Simulation summary

Q: What does r2SCAN meta-GGA give for NbO2 (space group P21/c, monoclinic)?
A: The cell volume per atom is 11.7 Å³ per atom.
When NbO2 (I41/a) is measured, the volume is 11.72 Å³/atom (diffraction).

Task: estimate the r2SCAN meta-GGA result for BiSc6Se5 (space group C2/m).
Answer: cell volume per atom 21.4 Å³ per atom